DFT results

We ran HSE06+D3(BJ) on a 2D form of PtHfSe3Te (Cm) (1 layer thick) and found that its calculated band-gap energy is 0.4 eV.

We ran HISS on the (010) surface of CuZn3Ga (Cmcm) (23.0 Å film) and found that its calculated band-gap energy is 0.0 eV.

When the In6Ni4La (001) surface (I-42m) (thickness t = 4.7 Å) is calculated with HSE06, the calculated band-gap energy is 0.0 eV.

When the RuFrF6 (11-20) surface (R-3m) (thickness t = 12.2 Å) is calculated with HISS, the calculated band-gap energy is 4.7 eV.

We ran HSEsol on Be2MgSe3 (Cc) and found that its calculated band-gap energy is 3.4 eV.

We ran HSE06 on the Ga2Sc4O (100) surface (I4/mmm) (thickness t = 4.2 Å) and found that its calculated band-gap energy is 0.4 eV.

We ran PBEsol on Cu4TaMg (F-43m) and found that its calculated band-gap energy is 0.0 eV.

We ran HSE06 on a (110) film of Rh4Pt5 (about 12 Å thick ({100} on the underlying cubic axes), with Ir for the outermost Pt) and found that its calculated band-gap energy is 0.0 eV.

We ran vdW-DF on the Ni2BaGe (11-20) surface (R-3m) (thickness t = 8.2 Å) and found that its calculated band-gap energy is 0.0 eV.

We ran HISS on In3PAs2 (P-3m1) and found that its calculated band-gap energy is 0.0 eV. When In3PAs2 (alloy, F-43m) is measured, the band gap is 0.7 eV (0 K, transmission edge and photoluminescence).

When Ga2Si2O7 (C2/m) is calculated with HSE06, the calculated band-gap energy is 5.7 eV.

When the Al3GaAsSb3 (11-20) surface (P3m1) (thickness t = 6.4 Å) is calculated with PBEsol, the calculated band-gap energy is 0.5 eV.

We ran PBEsol on Ni3CuCo4P4 (I-42m) and found that its calculated band-gap energy is 0.0 eV.

When the BiIn2Ni2 (11-20) surface (P3m1) (thickness t = 6.6 Å) is calculated with HSE06, the calculated band-gap energy is 0.0 eV.

We ran PBEsol on the YLaAsSb (11-20) surface (R3m) (thickness t = 10.8 Å) and found that its calculated band-gap energy is 0.0 eV.

When Hf2As (P-62m) is calculated with HSE12, the calculated band-gap energy is 0.0 eV.